DFT results

Q: What does PBEsol on HSE06 bands + SOC give for GaAlN2 (space group #160)?
A: The μn (directional avg., T = 300 K) is 1312 cm²/Vs, the basal-plane electron mobility at 300 K is 1301 cm²/Vs, the c-axis component of the electron mobility tensor at 300 K is 1332 cm²/Vs, the directionally averaged hole mobility at 300 K is 60.94 cm²/Vs, the hole drift mobility μp (⊥ c, T = 300 K) is 83.47 cm²/Vs and the out-of-plane (c-axis) hole mobility at 300 K is 15.88 cm²/Vs.
Measurements on Al0.5Ga0.5N (alloy, P63mc) find an electron mobility of 33.6 cm²/(V s) (film, doped, 1.4e+18 carriers per cm³, 295 K, Hall mobility, van der Pauw Hall effect) and an electron mobility of 74 cm²/(V s) (film, 4.4e+18 carriers per cm³, n-type, Si-In co-doped). Measurements on Al0.5Ga0.5N (alloy, wurtzite, P63mc) find a hole mobility of 2.7 cm²/(V s) (film, 2.2e+17 carriers per cm³, p-type, Mg-doped, on AlN/sapphire template).

Q: What does PBEsol on HSE06 bands + SOC give for BaAlSiH (space group P3m1) (-2.4% uniaxial strain along [0001])?
A: The μn (directional avg., T = 300 K) is 142.8 cm²/Vs, the electron mobility parallel to the applied stress at 300 K is 55.62 cm²/Vs, the electron mobility μe at 300 K averaged over directions normal to the stress axis is 186.3 cm²/Vs, the directionally averaged hole mobility at 300 K is 126.2 cm²/Vs, the μp (∥ stress, 300 K) is 80.53 cm²/Vs and the mean hole mobility transverse to the applied stress at 300 K is 148.9 cm²/Vs.